compound	space group	method	remark	ω_max(Γ) [cm^-1]	observed
příbramite (CuSbSe2)	Pnma	GGA-PBEsol	without LO-TO splitting	222	CuSbSe2 (Pnma): highest zone-centre phonon 223.1 cm⁻¹ (film, far-infrared FTIR)
CdF4Sr	I41/a, no. 88	r2SCAN meta-GGA	without LO-TO splitting	376	-
ScNbO4	Pnc2	Hartree-Fock	without LO-TO splitting	919	-
Cu2I4Zn	I-42m, no. 121	GGA-PBEsol	without LO-TO splitting	175	-